Computed values

Crystal; Space group; Method; Remark; Result; observed
InNi2Th2; P4/mbm, no. 127; DFT (PBEsol); -; "mass density 11.08 g/cc; density of states at the Fermi level 0.81 per eV per atom"; -
AlBO3; C2/c, no. 15; G0W0 with the Bethe-Salpeter equation (from r2SCAN); estimated for the indirect exciton, with the direct one at 9.74 eV; calculated G0W0+BSE optical gap 9.49 eV; -
Fe3Nb3Re; P6/mmm, no. 191; DFT (r2SCAN); -; "maximum local moment m_max 2.44 μB; spontaneous magnetization 0.00 T; modulus of the electron spin polarization P(EF) 0.0 %; energy by which FM order is favored over the best competing order -40 meV per magnetic atom"; -
Cd3Hg2O5; Cmcm, no. 63; DFT (r2SCAN); -; magnetization M 0.00 μ_B/atom; -
Mg2O6WZn; R3, no. 146; r2SCANh; -; magnetization M 0.00 μ_B/atom; -
F6Rb3Y; Fm-3m, no. 225; DFT (r2SCAN); -; magnetization M 0.00 μ_B/atom; -
Ag2CO3; P-62m, no. 189; r2SCAN+D4; -; V/N 12.7 A^3/atom; Ag2CO3 (P21/m): volume = 12.57 Å³/atom (diffraction)
Ba4OP2; Cmce, no. 64; DD-r2SCANH with spin-orbit coupling; -; DD-r²SCANH Eg(min. direct) − Eg(fundamental) 0.00 eV; -
GeHg3Na4; R-3m, no. 166; DFT (r2SCAN); -; "mass density 7.11 g/cc; cohesive energy 1.40 eV/atom; density of states at the Fermi level 0.28 per eV per atom"; -
Li3Mn2O4; P-42c, no. 112; DFT (r2SCAN); -; ΔEf -1.91 eV/atom; -
GeRb2Se3; C2/m, no. 12; DD-RSH-CAM with spin-orbit coupling; -; calculated energy band gap 3.49 eV; -
Cu3AuI6; C2/m; r2SCAN+rVV10; -; ΔEf -0.11 eV/atom; -
In2P2Pb; P63/mmc, no. 194; hybrid DFT (HSE06); -; calculated energy band gap 0.00 eV; -
KInSn2S6; Cmcm; hybrid DFT (HSE06); -; calculated energy band gap 2.54 eV; KInSn2S6 (trigonal, R-3m): band gap = 2.17 eV
Al2CoGa; P42/mnm, no. 136; DFT (PBE); -; magnetization M 0.00 μ_B/atom; -
ClEuF; P4/nmm, no. 129; DFT (r2SCAN); -; "mass density 5.88 g/cc; energy relative to competing phases -54 meV/atom; cohesive energy 4.95 eV/atom"; -
AuCu3-type In3Tm; -; DFT (r2SCAN); -; ΔEf -0.48 eV/atom; -
MgTiSeCl3; P3m1; r2SCAN+U+rVV10; -; calculated energy band gap 0.79 eV; -
TaVB2; Amm2; DFT (PBE); -; magnetization M 0.00 μ_B/atom; -
HSbZr3; P63/mmc, no. 194; DFT (r2SCAN); -; magnetization M 0.10 μ_B/atom; -
BBrF3Rb; C2/m, no. 12; r2SCAN+rVV10; -; ΔEf -2.71 eV/atom; -
Br3La3Zn; Pm-3m, no. 221; DFT (r2SCAN); -; "rigidity modulus 24 GPa; Young's modulus (Y) 62 GPa"; -
ClPaSe2; P21/m, no. 11; DFT (r2SCAN); -; magnetization M 0.00 μ_B/atom; -
F4Pb; R-3, no. 148; DFT (r2SCAN); -; ΔEf -2.01 eV/atom; F4Pb (I4/mmm): formation enthalpy = -222.3 kcal/mol (single crystal, 298 K)